Simulation summary

trigonal CaMg₂P₂ (space group P3̄m1, No. 164) by DFT-HSE06 → calculated E_g 2.1 eV
orthorhombic FeB (space group Cmcm, No. 63) by DFT-r2SCAN → largest local moment 1.99 μ_B, magnetisation μ_0M 1.39 T, modulus of the electron spin polarization P(E_F) 48 %, energy of the lowest non-ferromagnetic order relative to the ferromagnetic state 40 meV per magnetic atom; vs expt.: FeB (Pnma): ordered moment = 1.1 μB (for Fe, 4 K, magnetisation), net moment = 0.55 μB/atom (from magnetic isotherms, on a polycrystal)
hexagonal TiFe₆Ge₆ (space group P6/mmm, No. 191) by DFT-r2SCAN → V/N 14 A^3/atom; vs expt.: volume = 13.37 Å³/atom (diffraction)
zinc blende GaBi (space group F4̄3m, No. 216) by r2SCAN+D4 → bulk modulus 44 GPa
Co4GeO8 (space group F-43m), no spin by DFT-r2SCAN → bulk modulus 177 GPa
cubic ordered Cd₀.₂₅Zn₀.₇₅S (space group P4̄3m, No. 215) by DFT-HSE06 → calculated minimum direct band gap 2.88 eV, density 4.27 g/cc, decomposition energy ΔE_d (compound minus competing phases) 16 meV/atom; vs expt.: Cd0.25Zn0.75S (alloy, P63mc): band gap = 3.2 eV (film, optical absorption)
monoclinic Cu₂GeO₃ (space group Cc, No. 9) by DFT-r2SCAN → calculated E_g 0.3 eV
hexagonal Sc₂Tc₃Fe (space group P6₃/mmc, No. 194) by DFT-r2SCAN → ΔH_f -0.3 eV atom⁻¹